{"compound": "Sc2CF2", "system": "neutral F-site vacancy in a sheet, 35-atom cell, μi = μi(pure element)", "method": "DFT (PBEsol)", "formation enthalpy [eV]": 6.10}
{"compound": "PtGaGe", "space_group": "F-43m", "system": "neutral Ge antisite on the Ga site, 24-atom cell, μi = μi(pure element)", "method": "PET-MAD-S 1.6 (machine-learned potential)", "formation enthalpy [eV]": 0.41}
{"compound": "Ga2BAs2Sb", "space_group": "Imm2", "system": "(100) slab, 3.9-Å-thick slab", "method": "r2SCAN meta-GGA", "calculated band gap [eV]": 1.66}
{"compound": "In8GaBi2", "space_group": "Immm", "system": "(001) surface, 8.1 Å film", "method": "vdW-DF3-opt1", "density of states within about 0.2 eV of the Fermi energy [states/eV per atom]": 0.617}
{"compound": "WSn3S5Se3", "space_group": "Cm", "method": "r2SCAN meta-GGA", "lattice constant a [Å]": 12.84, "cell parameter along the b axis [Å]": 7.618, "lattice parameter c [Å]": 7.385}
{"compound": "CrPd4", "space_group": "I4/m", "system": "(110) slab, 4.3-Å-thick slab", "method": "r2SCAN+SOC", "remark": "not the ground state", "density of states within about 0.2 eV of the Fermi energy [states/eV per atom]": 1.010, "highest spin moment of any atom [μB]": 3.491, "maximum on-site orbital magnetic moment (absolute value) [μB]": 0.050}
{"compound": "BaZnGa", "space_group": "Pnma", "system": "(010) slab, 7.3-Å-thick slab", "method": "r2SCAN+D4+SOC", "WF [eV]": 2.79}
{"compound": "Co2PdNi", "space_group": "P-6m2", "method": "HISS", "net magnetic moment μ [μB/atom]": 1.27}
{"compound": "TaPd3", "space_group": "P63/mmc", "system": "(10-10) surface, 14.2 Å film", "method": "GAM", "remark": "doubtful: it includes the strain energy of another functional's geometry", "surface energy σ [J/m²]": 1.56}
{"compound": "Nb3WRh4Ni8", "space_group": "I4/mmm", "method": "WC", "remark": "doubtful: it includes the strain energy of another functional's geometry", "ΔE_mix vs. P4/mmm WRhNi2 and P4/mmm NbRhNi2 [meV atom⁻¹]": 3.623}
{"compound": "Cs3PtO4", "space_group": "I4/mmm", "method": "r2SCAN meta-GGA", "lattice constant a [Å]": 6.813, "lattice parameter c [Å]": 7.798, "mass density [g/cm³]": 6.034, "average nearest-neighbor distance [Å]": 2.330, "shortest interatomic contact [Å]": 1.883}
{"compound": "HfTa2TiO8", "space_group": "Cm", "system": "P on the O site (site 4 of 8), substituted fraction x = 1/24", "method": "optB88-vdW", "density of states within about 0.4 eV of the Fermi energy [states/eV per atom]": 0.226}
{"compound": "BaSnSO2", "space_group": "P4/mmm", "method": "AM05", "remark": "doubtful: the cell and its end members may not have kept one structure", "ΔE_mix vs. Pm-3m BaSnO3 and Pm-3m BaSnS3 [meV atom⁻¹]": 201.4}
{"compound": "orthorhombic BaCu2Se2", "system": "(010) slab, 8.3-Å-thick slab", "method": "HSE06 hybrid DFT", "calculated lowest direct band-gap energy E_dir [eV]": 1.790, "measured": "bulk BaCu2Se2 (Pnma): band gap = 1.63 eV (diffuse reflectance)"}
{"compound": "SrLaAs2O8", "space_group": "I-4", "system": "neutral O-site vacancy (site 2 of 2), 24-atom cell, μi = μi(pure element)", "method": "HSE06 hybrid DFT", "remark": "doubtful: it includes the strain energy of another functional's geometry", "formation enthalpy [eV]": -3.28}
{"compound": "Zr2TiN", "space_group": "P63/mmc", "system": "(11-20) slab, 7.9-Å-thick slab", "method": "DFT (PBEsol)", "WF [eV]": 3.16}
{"compound": "BaIrPtGa2", "space_group": "P4/nmm", "system": "neutral Ga antisite on the Ir site, 30-atom cell, μi = μi(pure element)", "method": "MACE-MPA-0 (machine-learned potential)", "formation enthalpy [eV]": 0.35}
{"compound": "K2TeI4", "space_group": "I4/mmm", "system": "neutral I-site vacancy, 28-atom cell, μi = μi(pure element)", "method": "DFT-LDA", "remark": "doubtful: it includes the strain energy of another functional's geometry", "formation enthalpy [eV]": 2.17}
{"compound": "Hf6NiSe2", "space_group": "P-62m", "method": "HSE06 hybrid DFT", "remark": "doubtful: it includes the strain energy of another functional's geometry", "E_f [eV per atom]": -0.65}
{"compound": "ZrFe4Si2", "space_group": "P42/mnm", "system": "(001) surface, 3.7 Å film", "method": "DFT (PBEsol)", "WF [eV]": 4.78}
{"compound": "Sc4FeCo3", "space_group": "I4/mmm", "method": "HSE06 hybrid DFT", "density of states within about 0.4 eV of the Fermi energy [states/eV per atom]": 0.300}
{"compound": "AgCu4", "space_group": "P4/mmm", "method": "r2SCAN+SOC", "density of states within about 0.2 eV of the Fermi energy [states/eV per atom]": 0.291}
{"compound": "KAs2", "space_group": "C2/m", "method": "DFT (PBEsol)", "electron band mass [m_0]": 0.16}
{"compound": "Pb6S4SeTe", "space_group": "Cm", "system": "neutral Te antisite on the S site (site 2 of 4), 36-atom cell, μi = μi(pure element)", "method": "r2SCAN+rVV10", "formation enthalpy [eV]": 0.65}